Crystal & Space group & System & Functional & Remark & Result & experimental value \\
\hline
hexagonal CoGeMo & P-62m & on the lattice of TiCoGe & DFT-LDA & - & magnetization M 0.1 μB/atom & - \\
monoclinic Al5Cu3Zn2 & Cm & - & DFT-LDA & - & volume 14 Å³ per atom & - \\
TiNbNi4Al2 & R-3m & - & PET-OMat-S (machine-learned potential) & - & volume 13 Å³ per atom & - \\
orthorhombic CoCu3 & Pmm2 & - & DFT (PBEsol) & without LO-TO splitting & ω_max(Γ) 275 1/cm & - \\
monoclinic ordered MoSe0.25Te1.75 & Pm & +0.5% uniaxial strain along [100] & optB88-vdW & - & D(E) averaged from about 0.4 eV below to about 0.4 eV above EF 0.376 states/eV per atom & - \\
matlockite (PbFCl) & P4/nmm & -0.75% biaxial strain in the (001) plane & DFT (PBEsol) & - & volume 20 Å³ per atom & unstrained PbFCl (P4/nmm): volume 20.40 Å³/atom (diffraction) \\
hexagonal NdO9Sr3V2 & P63/mmc & - & PBE+U & - & ΔEf -3.0 eV atom⁻¹ & - \\
orthorhombic Ag2FTe2Y & Cmmm & - & DFT (PBE) & - & D(E) averaged from about 0.2 eV below to about 0.2 eV above EF 0.219 states/eV per atom & - \\
rhombohedral chromic oxide & R-3c & +2% biaxial strain in the (10-10) plane, other dimensions held & DFT (PBEsol) & doubtful & orientationally averaged effective hole mass (harmonic average) 2.482 m_0 & - \\
ZrN & P63/mmc & +2.25% biaxial strain in the (10-10) plane & DFT (PBE) & - & D(E) averaged from about 0.2 eV below to about 0.2 eV above EF 0.303 states/eV per atom; energy difference ΔE with respect to the unstrained lattice 19.00 meV/atom; mean in-plane stress σ∥ (positive = tensile) 10.82 GPa & - \\
hexagonal BBa3O3P & P63/mmc & - & DFT (PBEsol) & - & volume 22 Å³ per atom & volume 22.13 Å³/atom (diffraction) \\
orthorhombic LuO6RbTi2 & Amm2 & - & DFT (PBE) & - & lowest optical phonon frequency at Γ (imaginary shown as negative) -63.65 1/cm & - \\
cubic BiCuLi2 & Fm-3m & - & PET-OMat-S (machine-learned potential) & - & lowest optical phonon frequency at Γ (imaginary shown as negative) 16.02 1/cm & - \\
trigonal ordered Hf0.5Zr0.5S2 & P-3m1 & - & SevenNet-0+D3(BJ) (machine-learned potential) & - & volume 22 Å³ per atom & - \\
orthorhombic As2In7P5 & Imm2 & Imm2 order with 29% unlike pairs & PET-OMat-S (machine-learned potential) & without LO-TO splitting & ω_max(Γ) 316 1/cm & - \\
hexagonal indium(II) telluride & P-6m2 & - & GW (G₀W₀@PBE) & - & calculated Eg^dir 0.703 eV & InTe (tetragonal TlSe-type, I4/mcm): band gap 0.4 eV (77 K, scanning tunnelling spectroscopy) \\
cubic lanthanum manganese oxide & - & at 3 GPa & CHGNet 0.3.0 (machine-learned potential) & - & volume 12 Å³ per atom & LaMnO3 (Pnma) at ambient pressure: volume 12.24 Å³/atom (diffraction) \\
AgCo5Sn2 & Pm & - & MACE-MPA-0 (machine-learned potential) & without LO-TO splitting & ω_max(Γ) 214 1/cm & - \\
hexagonal manganese monosulfide & P63/mmc & on the lattice of MnSe & DFT-LDA & - & calculated band gap Eg 0.0 eV & - \\
Si9Ge3N16 & P1 & -1.5% biaxial strain in the (100) plane & r2SCAN meta-GGA & without LO-TO splitting & ω_max(Γ) 1060 1/cm & - \\
CaF2 & Pmc21 & - & PBE0@PBE & - & calculated Eg^dir 9.904 eV & CaF2 (Fm-3m): smallest direct gap 12.1 eV (far-UV reflectance) \\
trigonal Mn5O14Sb3 & P31m & - & r2SCAN meta-GGA & - & maximum atom-resolved spin moment 3.780 μB & - \\
rhombohedral AuNi & R-3m & -3% biaxial strain in the (0001) plane & revPBE & - & magnetization M 0.2 μB/atom & - \\
trigonal Cd3Hg2SSe5Zn & P3m1 & - & DFT (PBE) & - & crystal density 5.989 g/cc; mean nearest-neighbor separation 2.622 Å; length of lattice vector a 4.304 Å; length of lattice vector c 21.27 Å; average distance from the Hg site to its 4 nearest neighbors 2.684 Å & - \\